formula	symmetry	case	functional	remark	result	measured
Ga2As2STe5	R3m	-	r2SCAN+rVV10	-	volume 26.2 Å³ per atom	-
monoclinic LaLu3N2Se2F2	Cm, no. 8	+1% equibiaxial strain in (010), other strain components zero	r2SCAN+D3(BJ)-ATM+SOC	-	computed smallest direct gap 2.143 eV	-
hexagonal yttrium dialuminide (YAl2)	P6/mmm, no. 191	(0001) plane strained biaxially by -1%	PBEsol	-	volume 20.3 Å³ per atom	-
Pb3Hg2ZnS6	P3m1	-	PBEsol	-	electron effective mass 0.15 electron masses	-
Ag5In	P4/mmm	-	r2SCAN	-	volume 18.2 Å³ per atom	-
hexagonal MgCoMn3O8	P6_3mc, no. 186	-	PBEsol	not the ground state	magnetic moment 0.92 μB per atom	-
orthorhombic SnPb3STeSe2	Pmm2, no. 25	-	r2SCAN	doubtful	electron effective mass 0.41 electron masses	-
spinel zinc gallate	-	uniaxial strain ∥ [110]: -1.5%	BEEF-vdW	-	energy relative to the unstrained cell 1.759 meV/atom; uniaxial stress, positive in tension -3.291 GPa	-
orthorhombic iron disulfide	-	-	r2SCAN	without LO-TO splitting	highest zone-center phonon 457 cm⁻¹	highest zone-centre phonon = 455 cm⁻¹ (Raman scattering)
rhombohedral cesium hexafluoroaurate (CsAuF6)	R-3m, no. 166	-	HSE06	-	volume 19.8 Å³ per atom	-
tetragonal Mg2ZnO3	I4/mmm, no. 139	uniaxial strain ∥ [110]: -1.2%	PBEsol	-	energy relative to the unstrained cell 1.039 meV/atom; uniaxial stress, positive in tension -2.783 GPa	-
ZnGa2Se3Te	P1	-	PBEsol	-	bulk modulus 40 GPa	-
trigonal LaY2NC2	P-3m1, no. 164	-	HSE06	-	volume 17.0 Å³ per atom	-
LaLuScCd3	I4/mmm	-	r2SCAN	-	lowest optical phonon at the zone centre (negative if imaginary) 34.65 cm⁻¹	-
tetragonal Ga2AlPSb2	I-4m2, no. 119	-	r2SCAN	-	lowest optical phonon at the zone centre (negative if imaginary) -64.24 cm⁻¹	-
tetragonal ScZrRuAu	P4mm, no. 99	-	PBEsol	-	bulk modulus 145 GPa	-